DFT (PBEsol) predicts that KSmSe2 in R-3m (+1% uniaxial strain along [11-20]) has a total magnetic moment per atom of 1.25 μB per atom.

PET-OMat-S (machine-learned potential) gives Sc4Zr2Al2SiC in I4/mmm (-1.2% uniaxial strain along [100]) an average volume per atom of 21.0 Å^3/atom.

rev-vdW-DF2 gives NbMo3Se6Te2 in P3m1 (remark: doubtful: the average over energy may be far from the value at the Fermi level itself, and can even change the other way) a DOS within ~0.4 eV of EF of 0.278 states/eV per atom.

r2SCAN meta-GGA predicts that SrCu₃Ge₄O₁₂ in Im3̄ (+2% biaxial strain parallel to (001), zero out-of-plane strain) has a theoretical Eg of 1.54 eV.

DFT (PBEsol) predicts that arsenious oxide in P4̄2₁c has an average volume per atom of 15.7 Å^3/atom. In experiments on As2O3 (P21/c), the volume is 15.41 Å³/atom (diffraction).

DFT (PBEsol) predicts that CdPbTe2 in P4/mmm has a Debye temperature from elastic constants of 181.8 K.

HSE06 hybrid DFT gives HgCd7S6Se2 in P3m1 a theoretical Eg of 1.46 eV.

HSE06 hybrid DFT gives SrCa2Cr3Ni3P6 in F222 (at 6 GPa) a DOS within ~0.4 eV of EF of 0.306 states/eV per atom.